Q: What does r2SCAN give for WRh2Al3 in P4/mmm?
A: The volume is 14 Å³/atom.

Q: What does HSE06 give for Cd3Mg2Se4Te in Imm2?
A: The volume is 29 Å³/atom.

Q: What does PBEsol give for MgCd4SeTe4 in R3m?
A: The volume is 33 Å³/atom.

Experiment gives VPd3 (I4/mmm) a volume of 14.34 Å³/atom (diffraction).
Task: estimate the PBEsol result for VPd3 in Fmmm.
Answer: volume 14 Å³/atom

In the lab, Ta3Au (Pm-3n) shows a volume of 17.78 Å³/atom (diffraction).
Q: What does r2SCAN give for A15 Ta3Au?
A: The volume is 18 Å³/atom.

Q: What does rigid-ion Morse (force field) give for tristrontium aluminate (Sr3Al2O6) in I4/mmm (ε_biax = -2.4% in the (100) plane)?
A: The volume is 13 Å³/atom.

Task: estimate the HSE06 result for ordered ZnGa0.5Al0.5 in C2/m (ε_biax = -2.4% in the (001) plane).
Answer: volume 16 Å³/atom

Q: What does PBEsol give for RbYIn2I6 in R3?
A: The volume is 45 Å³/atom.

Q: What does HSE12 give for Y2CoRu2 in Immm?
A: The volume is 20 Å³/atom.

Q: What does CHGNet 0.3.0 (machine-learned potential) give for ordered Hg0.25Zn0.75S in P3m1 (ε_biax = -2% in the (0001) plane)?
A: The volume is 21 Å³/atom.

Q: What does r²SCAN+SOC give for ScBiTe in P4/nmm?
A: The volume is 27 Å³/atom.

Task: estimate the HSE06+D3 result for Bi2Sb2STe5 in R3m.
Answer: volume 32 Å³/atom

Task: estimate the GFN1-xTB (tight binding) result for Ir8Ni in I4/mmm (ε_biax = +2% in the (110) plane).
Answer: volume 15 Å³/atom

Q: What does HSE06 give for In2Al4As5Sb in P3m1?
A: The volume is 26 Å³/atom.

Q: What does rVV10 give for C2H7ClN4O5 in P21/c (external pressure of 2 GPa)?
A: The volume is 9 Å³/atom.

Task: estimate the r2SCAN result for Nb5MoCo4 in P4/mmm (ε_biax = -1% in the (001) plane).
Answer: volume 14 Å³/atom

Q: What does EAM (force field) give for Fe3CoPd2Ni6 in P4mm (ε_biax = +0.5% in the (110) plane)?
A: The volume is 12 Å³/atom.

Q: What does PET-OMat-S (machine-learned potential) give for FeCoPd in Pnma?
A: The volume is 12 Å³/atom.

Task: estimate the PBEsol result for Mn2Cu3Ge in P63/mmc (remark: not the ground state).
Answer: volume 13 Å³/atom

Task: estimate the r2SCAN result for Cu2HgGeSe2Te2 in C2.
Answer: volume 26 Å³/atom

Task: estimate the r2SCAN result for Cu2CdSiSe2Te2 in C2 (uniaxial [001] strain of -1%).
Answer: volume 25 Å³/atom

Q: What does HSE06+D3(BJ) give for VTiMoS6 in P3m1?
A: The volume is 17 Å³/atom.

Task: estimate the r2SCAN result for BaLuAuS2Te in Cmcm.
Answer: volume 28 Å³/atom

Task: estimate the HSE06 result for Hf6Zn4CdSi in Cmmm.
Answer: volume 18 Å³/atom